r2SCAN+rVV10 gives Bi2BrF7 (Imm2) a net magnetic moment μ of 0.00 μ_B/atom.
GLLB-SC gives Na2O2 (No. 189) a calculated offset of the lowest direct bandgap above the fundamental bandgap with the GLLB-SC functional of 0.35 eV.
HSE06 gives GaSr2GeN (No. 11) a formation enthalpy of -0.68 eV per atom.
r2SCAN predicts that CrLiSe2 (No. 141) has a ρ_calc of 4.85 g/cm^3, a ΔE vs. competing phases of 138 meV atom⁻¹, a cohesive energy of 3.51 eV per atom and a N(EF) of 0.10 per eV per atom.
r2SCAN+rVV10 predicts that MgDy2O2Cl4 (No. 164) has a ρ_calc of 4.76 g/cm^3 and a ΔE vs. competing phases of 13 meV atom⁻¹.
r2SCAN gives Mg3BaS4 (No. 6) a ΔE vs. competing phases of 184 meV atom⁻¹.
HSE06 predicts that CdNaAs (No. 62) has a calculated Eg (direct) of 0.23 eV.
r2SCAN gives Li5Bi6 (Immm) a formation enthalpy of -0.34 eV per atom.
an independent-particle absorption spectrum (r2SCAN, shifted to HSE06's gap) predicts that hexagonal antiperovskite Ba3SbN has an E(α = 1 μm⁻¹) of 1.70 eV, an independent-particle electronic dielectric constant of 8.39, a difference in optical absorption threshold between polarizations of 0.08 eV and a calculated blueshift of the optical absorption onset from the electronic band gap of 0.22 eV.
r2SCAN predicts that InZr2H2 (No. 139) has a net magnetic moment μ of 0.00 μ_B/atom.
HSE06 predicts that TiBrF3 (No. 36) has a calculated band gap of 3.04 eV.
AMSET (r2SCAN's bands fitted to HSE06's, with spin-orbit coupling) gives NbHS2 (R3m) a thermoelectric power from AMSET for 10¹⁹ holes/cm³ at 300 K of 417 μV/K and an inverse hole lifetime due to polar phonons in the impurity-free crystal at 300 K of 6.0 per ps.
When Sn2P2Se6 (Pc) is measured, the band gap is 2.0 eV (77 K). HSE06 gives Sn2P2Se6 (No. 148) a calculated Eg (direct) of 1.76 eV.
a learned potential, harmonic, on a structure that the potential relaxed and DFT didn't gives ZnAl2GeN4 (Pmn21) (element: Ge) a lowest Γ-point optical phonon frequency from a machine-learned potential (negative if imaginary) of 144 1/cm, a ML-potential frequency of the top Gamma-point phonon excluding the LO shift of 810 1/cm, a lowest phonon frequency at cell-doubling wavevectors from a machine-learning potential (negative if imaginary) of 119 1/cm, an imaginary soft-mode frequency from an ML potential (most negative value, 0 if none) of 0 1/cm, a highest phonon wavenumber calculated with a machine-learning force field of 907 1/cm and an average phonon frequency from a machine-learning interatomic potential of 482 1/cm.
PBEsol with the coupling to phonons gives AgCuBa (No. 187) a linear specific heat coefficient of 3.58 mJ/(mol K²).
r2SCAN predicts that Au3HgBi2 (P-6m2) has a ρ_calc of 13.30 g/cm^3, a cohesive energy of 2.53 eV per atom and a N(EF) of 0.28 per eV per atom.